First-principles data

Te2Se (space group No. 160), under biaxial strain of -2% in the (0001) plane by r²SCAN+D3(BJ) => cell volume per atom 30.1 Å³ per atom
Mn4Fe2Si5Ge (space group Imm2) by DFT-r2SCAN => cell volume per atom 13.8 Å³ per atom
TiAuZnAl (space group Pmmm) by PET-OMat-S (machine-learned potential) => cell volume per atom 15.9 Å³ per atom
Rb2InLuS4 (space group P2/m) by SevenNet-l3i5 (machine-learned potential) => cell volume per atom 26.3 Å³ per atom
Cu2HgSnS2TeSe (space group No. 8) by DFT-HSE06 => cell volume per atom 24.5 Å³ per atom
BaFe2Si2N (space group I4/mmm) by r²SCAN+rVV10 => cell volume per atom 15.8 Å³ per atom
Zr2MoPt (space group No. 225) by LAK => cell volume per atom 19.1 Å³ per atom
Rb2BeO2 (space group I4/mmm) by SCAN => cell volume per atom 20.7 Å³ per atom
InAuNiSn (space group No. 156), under biaxial strain of +1.5% in the (11-20) plane by DFT-PBEsol => cell volume per atom 19.4 Å³ per atom
half-Heusler ScPtSb by DFT (LDA) => cell volume per atom 20.4 Å³ per atom
KBr2 (space group No. 12), under biaxial strain of +4.5% in the (100) plane by AM05 => cell volume per atom 43.3 Å³ per atom
CaRhAl4Si2 (space group P4/mmm) by HSE12s => cell volume per atom 17.7 Å³ per atom
Ag4SiGeO6 (space group No. 8) by MACE-MPA-0 (machine-learned potential) => cell volume per atom 14.4 Å³ per atom
monoclinic Ag2CO3 by DFT (LDA) => cell volume per atom 11.6 Å³ per atom; vs experiment: volume 12.57 Å³/atom (diffraction)
Ge2Bi2Te3Se3 (space group No. 8) by SCAN+rVV10 => cell volume per atom 31.0 Å³ per atom
Ta (space group Im-3m), -1.5% biaxial strain in the (111) plane by DFT-HSE06 => cell volume per atom 17.8 Å³ per atom; vs experiment: unstrained Ta (Im-3m): volume 18.06 Å³/atom (diffraction)